First-principles data

Sr₂Pb₂HoCu₃O₈ (space group P2₁/c, #14) / r²SCAN+U / atomic volume 14.3 Å^3/atom
K₂Be₂Si₃O₉ (space group P2₁/c, #14) / r2SCAN / electron effective mass at 10° from the c axis 0.52 m_0 / electron mass transverse to that direction 0.53 m_0
FeCo3P4 (space group Pm) / r2SCAN / Fe 3d PDOS at EF (states/eV/Fe atom) 0.52 / Co 3d PDOS at EF (states/eV/Co atom) 0.50 / P 3p PDOS at EF (states/eV/P atom) 0.13
CsCeP₄O₁₂ (space group P2₁, #4) / r²SCAN+U / magnetisation μ0M 0.040 T
Rb₂Cd(SeO₃)₂ (space group R3̄m, #166) / GW (G0W0 from r²SCAN) / calculated lowest direct bandgap 6.75 eV / VBM quasiparticle weight Z 0.79 / quasi-particle pole strength at the conduction band bottom 0.85 / calculated band gap with SOC 6.50 eV / calculated minimum vertical band gap in the presence of SOC 6.75 eV; vs lab value: band gap = 4.75 eV (powder, UV-vis diffuse reflectance)
K2HgSnI6 (space group R3) / r²SCAN+rVV10 / electric field gradient Vzz at Sn -2.96 ×10²¹ V/m² / Sn quadrupolar asymmetry parameter ηQ 0.00
Ca₆VO₈ (space group I4/mmm, #139) / r²SCAN+U shifted to the HSE06 gap / long-wavelength limit of the optical refractive index n∞ 1.85 / ion-clamped dielectric constant 3.44 / real part of the complex refractive index at 589 nm 1.89 / V-number 28 / photon energy hν at the 1 per micron onset of direct absorption 3.01 eV / calculated excess of the optical onset over the energy gap 0.28 eV
As₂Se₃ (space group P2₁/m, #11) / r²SCAN+rVV10 shifted to the HSE06 gap / refractive index nearly perpendicular to (100) at a wavelength of 589 nm 5.71 / b-axis refractive index at 589 nm 5.57 / refractive index at 589 nm at 3° to the c axis 5.23; vs lab value: As2Se3 (amorphous): refractive index = 2.8 (at 10600 nm, 298 K)
Hf₂Zr₈Ti (space group C2/m, #12) / r2SCAN / maximum integrated spin magnetization within an atomic sphere 1.42 μB
Gd₂Pd₂In (space group P4/mbm, #127) / r2SCAN / DOS(EF) 0.51 per eV per atom
HgSbAs (space group P3m1, #156) / r²SCAN+rVV10 / arsenic 4s occupation number per atom 1.8 / EF-referenced center of mass of the occupied As 4s partial DOS -11.06 eV / arsenic 4p occupation number per atom 3.6 / EF-referenced center of mass of the occupied As 4p partial DOS -3.63 eV
CaPdBi₂ (space group Cmcm, #63) / r²SCAN+rVV10 / unscreened intraband plasma energy 4.29 eV / minimum unscreened plasma energy over polarizations 3.14 eV / lowest plasmon frequency 12.09 eV / plasmonic quality factor −ε1/ε2 at 633 nm 0.10 / solar absorptance of an opaque sample 42 % / luminous transmittance of a 10 nm thick film 29 %